Calculated properties

With GGA-PBE, we obtain for BaSrO2 [R-3m] (-4.5% biaxial strain in the (0001) plane) a min. optical phonon freq. at Γ (imag. as negative) of 77.90 1/cm and a mean high-frequency relative permittivity of 4.171.
With r²SCAN, we obtain for hexagonal NNaSn [P6_3mc, no. 186] an a of 3.333 Å, a cell parameter along the c axis of 10.86 Å, a density ρ of 4.949 g/cm3 and an average nearest-neighbor distance of 2.296 Å. In experiments on NNaSn (P63mc), a = 3.331, c = 10.892 Å (220 K, diffraction).
With GGA-PBE, we obtain for CoNi2RhAl4 [Pmmm] a mean atomic volume of 12.4 Å^3/atom.
Calculations on zinc-blende AlAs (-1.5% isotropic strain within the (001) plane) with PBE+D3(BJ) yield a mean atomic volume of 22.5 Å^3/atom. In experiments on unstrained AlAs (F-43m), the volume is 22.67 Å³/atom (diffraction).
Calculations on a sheet of GeSe2 with GGA-PBEsol yield a vacuum work function of 5.52 eV.
With PET-OMat-S (machine-learned potential), we obtain for orthorhombic AsPTa2 [Imm2, no. 44] (shear strain of +1.5% between the [010] and [100] directions) a strain energy E_s of 2.204 meV/atom and a shear stress τ of 2.749 GPa.
With PET-OMat-S (machine-learned potential), we obtain for trigonal CrMo4N6Ta [P3m1, no. 156] a formation energy per atom of -0.57 eV per atom.
With SevenNet-l3i5 (machine-learned potential), we obtain for rutile SnO2 [P42/mnm] (-2% biaxial strain in the (001) plane) a strain energy E_s of 8.575 meV/atom and a mean in-plane stress (negative in compression) of -5.577 GPa.
Calculations on orthorhombic Nb2O8TiV [Pmmm, no. 47] (+3% isotropic strain within the (001) plane) with MACE-MPA-0 (machine-learned potential) yield a mean atomic volume of 12.1 Å^3/atom.
Calculations on LiSi2C4 [Amm2] (on the lattice of LiGe2C4) with GGA-PBE yield a density of states within about 0.2 eV of the Fermi energy of 0.283 states/eV per atom.
Calculations on orthorhombic Ni3Pd2PtSi3 [Amm2, no. 38] (shear strain of +3.38% between the [010] and [001] directions) with GGA-PBE yield an average nearest-neighbor distance of 2.363 Å, a shortest bond length from Pd to its first coordination sphere of 2.430 Å and a maximum distance from Pd to its first-shell neighbors of 2.789 Å.
With HSE06@PBE, we obtain for orthorhombic Al2InP3 [Pmm2, no. 25] (ε_[010] = +3%, uniaxial) a calculated direct gap E_g,dir of 2.058 eV.
With PET-MAD-S 1.6+D3(BJ) (machine-learned potential), we obtain for tetragonal As6GaIn5 [P-4m2, no. 115] a mean atomic volume of 27.0 Å^3/atom.
Calculations on cubic In [Im-3m, no. 229] (ε_[111] = -2%, uniaxial) with BLYP yield a mean atomic volume of 31.5 Å^3/atom. In the lab, unstrained In (I4/mmm) shows a volume of 26.02 Å³/atom (diffraction).
With MACE-MPA-0+D3(BJ) (machine-learned potential), we obtain for 1T-HfS2 [P-3m1, no. 164] a mean atomic volume of 21.6 Å^3/atom.
With HSE06@PBE, we obtain for tetragonal HfO8Zr3 [P-4m2, no. 115] ((001) plane strained biaxially by +2.25%, remaining dimensions unchanged) a calculated direct gap E_g,dir of 5.897 eV.
Calculations on orthorhombic Ge5Si9 [Imm2, no. 44] (shear strain of +2.25% between the [100] and [001] directions) with GFN1-xTB (tight binding) (remark: doubtful: the gap is so narrow that the bands may be crossed or inverted) yield a calculated direct gap E_g,dir of 0.115 eV.
With GGA-PBEsol, we obtain for hexagonal GePd4Si [P-6m2, no. 187] (9 GPa) a dilatation ΔV/V of -4.233 %.
Calculations on monoclinic CdTe4Zn3 [Cm, no. 8] (-2.25% isotropic strain within the (001) plane) with GLLB-SC yield a calculated direct gap E_g,dir of 1.746 eV.
Calculations on rhombohedral Al2GaO6Sc [R3, no. 146] (+2.4% isotropic strain within the (10-10) plane) with DFT-LDA (remark: doubtful) yield a directionally averaged hole effective mass (harmonic mean) of 1.211 m_e.
Calculations on PbZnTe2 [P-4m2] with GW (G0W0@PBE) yield a calculated direct gap E_g,dir of 1.748 eV.
Calculations on trigonal Co2NiRu [P3m1, no. 156] with MACE-MPA-0 (machine-learned potential) yield a formation energy per atom of 0.12 eV per atom.
Calculations on trigonal As2Ga3P [P3m1, no. 156] (shear strain of +2.25% between the [0001] and [1-100] directions) with RPBE yield an electron effective mass m* of 0.05 m_e.
With DFT-LDA, we obtain for orthorhombic Si4TaZr [Pmma, no. 51] a mean atomic volume of 15.3 Å^3/atom.